Nb4Au3 in P6/mmm, using the Nb4Cu3 cell parameters by HSE (remark: without LO-TO splitting) => highest zone-center phonon frequency 364 cm-1
BiSb3S4Te2 in Cm, +2% uniaxial strain along [010] by r²SCAN+D3(BJ) (remark: without LO-TO splitting) => highest zone-center phonon frequency 262 cm-1
Rb2OsO2F4 in C2/m by GGA-PBEsol (remark: without LO-TO splitting) => highest zone-center phonon frequency 934 cm-1
2H-niobium disulfide, (0001) plane strained biaxially by +2.4% by GFN1-xTB (tight binding) (remark: doubtful: it relaxed to a cell whose proportions differ from the given one's by over 8%; without LO-TO splitting) => highest zone-center phonon frequency 324 cm-1; vs measured: unstrained NbS2 (3-layer polytype, R3m): highest zone-centre phonon = 450 cm⁻¹ (Raman spectroscopy)
ThCr2Si2-type LaCo2P2, P = 6 GPa by MACE-MPA-0 (machine-learned potential) (remark: without LO-TO splitting) => highest zone-center phonon frequency 352 cm-1; vs measured: LaCo2P2 (I4/mmm) at ambient pressure: highest zone-centre phonon = 347.6 cm⁻¹ (single crystal, Raman)
ZrCu2Ni2Ga in Imm2 by r²SCAN (remark: without LO-TO splitting) => highest zone-center phonon frequency 367 cm-1
InAl4P4As in R3m, +1% axial strain in the [1-100] direction by GGA-PBEsol (remark: without LO-TO splitting) => highest zone-center phonon frequency 459 cm-1
C2F6O3 in P-1, P = 3 GPa by PET-OMat-S+D3(BJ) (machine-learned potential) (remark: without LO-TO splitting) => highest zone-center phonon frequency 1242 cm-1
PbMgC2O6 in R-3 by PET-OMat-S (machine-learned potential) (remark: without LO-TO splitting) => highest zone-center phonon frequency 1391 cm-1
Li2Sr2BrCl5 in P1, using the Li2Ca2BrCl5 cell parameters by HSE (remark: without LO-TO splitting) => highest zone-center phonon frequency 304 cm-1
Lu6Al2O in Fm-3m by HSE (remark: without LO-TO splitting) => highest zone-center phonon frequency 335 cm-1
Pt2Pd3 in I4/mmm, (110) plane strained biaxially by +0.5% by HSE (remark: without LO-TO splitting) => highest zone-center phonon frequency 201 cm-1
AlSiTe3 in C2/m by rVV10 (remark: without LO-TO splitting) => highest zone-center phonon frequency 467 cm-1
Cu2ZnGeSeSTe2 in Cm, using the Cu2ZnSiSeSTe2 cell parameters by MACE-MPA-0 (machine-learned potential) (remark: without LO-TO splitting) => highest zone-center phonon frequency 292 cm-1
Zn2ScGa3O8 in R-3m by r²SCAN (remark: without LO-TO splitting) => highest zone-center phonon frequency 688 cm-1
GaAl3SbAs3 in R3m by GFN1-xTB (tight binding) (remark: without LO-TO splitting) => highest zone-center phonon frequency 349 cm-1